Computed values

Compound; Symmetry; System; Theory; Cell volume per atom [A^3/atom]; experimental value
BiPO₅; Cc, monoclinic; -; r2SCAN+D3(BJ)-ATM; 13.8; -
LiRhIn₂; Fm-3m, cubic; -; PET-MAD-S 1.6 (machine-learned potential); 16.8; -
w-BAs; -; -2.4% biaxial strain parallel to (0001); MACE-MPA-0 (machine-learned potential); 13.6; unstrained BAs (F-43m): volume = 13.63 Å³/atom (diffraction)
Co₃S₄; Fd-3m, cubic; +2.25% biaxial strain parallel to (001); RPBE; 15.3; unstrained Co3S4 (Fd-3m): volume = 14.91 Å³/atom (diffraction)
SnPbZr₂O₆; Pmm2, orthorhombic; -; GGA-PBE; 14.9; -
Zr₂Au; I4/mmm, tetragonal; -; MACE-MPA-0 (machine-learned potential); 21.1; volume = 20.52 Å³/atom (diffraction)
Sr₂TiNbO₆; P4/mmm, tetragonal; -; GGA-PBE; 12.9; -
tetragonal Mo5Si3; I4/mcm; -; PET-OMat-S (machine-learned potential); 14.4; volume = 14.17 Å³/atom (diffraction)
Fe₃NiB₄; Pm, monoclinic; -; PET-OMat-S (machine-learned potential); 7.9; -
CuH2N; I-4; at 2 GPa; GGA-PBEsol; 9.4; -
Ga2TeSe; R3m; -; PBE+D3(BJ); 27.2; -
NaCl-type LiBr; -; -; r2SCAN+rVV10; 20.1; volume = 20.81 Å³/atom (diffraction)
NaH₆SO₆F; R3, rhombohedral; -; GGA-PBEsol; 8.1; -
Hg3Zn3SSe5; P3m1; -; PET-OMAD-S (machine-learned potential); 24.9; -
TaZr₂C₂N; P3m1, trigonal; -; GGA-PBEsol; 11.9; -
FeNO₄; Cmcm, orthorhombic; -; PBE+U; 10.1; -
wurtzite AlN; P63mc; -0.8% uniaxial strain along [11-20]; PET-MAD-S 1.6 (machine-learned potential); 10.4; unstrained AlN (P63mc): volume = 10.43 Å³/atom (diffraction)
Au₂S₃; Fdd2, orthorhombic; -; MACE-MPA-0 (machine-learned potential); 22.3; -
high tridymite (SiO₂); -; -2.4% biaxial strain parallel to (0001); non-SCC DFTB (tight binding); 15.8; unstrained SiO2 (P63/mmc): volume = 15.23 Å³/atom (diffraction)
Ti₄Pt₃NiGe₄; R3m, rhombohedral; -1.5% biaxial strain parallel to (0001); PET-OMat-S (machine-learned potential); 16.9; -
Ba3TiO5; I4/mcm; -; LDA+U; 16.6; -
PdSiC; F-43m, cubic; -; LDA; 12.8; -
GeSc₂Se₂Te₂; R-3m, rhombohedral; at 4 GPa; LDA; 24.2; -
Ti₃Mo₃Al₄; Amm2, orthorhombic; -; LDA; 15.0; -